* ScAg2Mg [#225]: revTPSS volume 18.6 Å³ per atom
* InSb [#194]: r²SCAN volume 28.6 Å³ per atom [measured: InSb (F-43m): volume 33.98 Å³/atom (diffraction)]
* HfTiV2O8 [#35]: GGA-PBEsol volume 10.5 Å³ per atom
* AuCuSn2 [P-3m1], +3% uniaxial strain along [1-100]: GGA-PBEsol volume 20.4 Å³ per atom